Calculations on GeSiTe3 (space group P-31m) with r2SCAN+rVV10 yield a bulk modulus B_0 of 31 GPa. With r2SCAN, we obtain for Sr2GdCu3O7 (space group Pmmm) a bulk modulus B_0 of 140 GPa. Calculations on LiScSe2 (space group R-3m) with r2SCAN yield a bulk modulus B_0 of 49 GPa. Calculations on the scandium molybdenum oxide ScMo2O6 (space group #136) (non-spin-polarized) with r2SCAN yield a bulk modulus B_0 of 238 GPa. With r2SCAN, we obtain for the chromium tungsten oxide CrWO4 (space group #65) a bulk modulus B_0 of 246 GPa. Calculations on 2H-molybdenum diselenide (space group #194) with r2SCAN+rVV10 yield a bulk modulus B_0 of 50 GPa. When it is measured, the bulk modulus is 45.7 GPa (2H, high-pressure X-ray diffraction). With r2SCAN+rVV10, we obtain for the barium indium phosphide BaIn2P2 (space group #11) a bulk modulus B_0 of 47 GPa. Calculations on intermetallic GdMgPd (space group #189) with r2SCAN yield a bulk modulus B_0 of 73 GPa. Calculations on MnFeGa2 (space group Pmmm) with r2SCAN yield a bulk modulus B_0 of 121 GPa. Calculations on hexagonal cesium nickel trifluoride with r2SCAN+U yield a bulk modulus B_0 of 30 GPa. Calculations on β-aluminium titanate (space group #63) with r2SCAN yield a bulk modulus B_0 of 203 GPa. With r2SCAN, we obtain for intermetallic Ba2NiZn (space group #38) a bulk modulus B_0 of 11 GPa. With r2SCAN, we obtain for Tb3Rh2Cd3 (space group P-62m) a bulk modulus B_0 of 81 GPa. With r2SCAN, we obtain for intermetallic LiNi2Rh (space group #65) a bulk modulus B_0 of 161 GPa. With r2SCAN+U+rVV10, we obtain for stoiberite (Cu5V2O10) a bulk modulus B_0 of 72 GPa. Calculations on the niobium manganese germanide NbMn6Ge6 (space group #191) with r2SCAN yield a bulk modulus B_0 of 149 GPa. With r2SCAN, we obtain for the cesium bismuth oxide CsBiO2 (space group #15) a bulk modulus B_0 of 23 GPa. With r2SCAN, we obtain for ZnTiN2 (space group Pna21) a bulk modulus B_0 of 171 GPa. With r2SCAN+rVV10, we obtain for the cesium lithium bromide CsLiBr2 (space group #129) a bulk modulus B_0 of 18 GPa. With r2SCAN, we obtain for the potassium magnesium chloride K3Mg2Cl7 (space group #139) a bulk modulus B_0 of 29 GPa. Calculations on Na3BP2 (space group #14) with r2SCAN+rVV10 yield a bulk modulus B_0 of 27 GPa. Calculations on Cu3AsS4 (space group #215) with r2SCAN yield a bulk modulus B_0 of 80 GPa. With r2SCAN, we obtain for Ru3Pt (space group P-6m2) a bulk modulus B_0 of 315 GPa. With r2SCAN, we obtain for intermetallic FeCo4Al3 (space group #123) a bulk modulus B_0 of 192 GPa.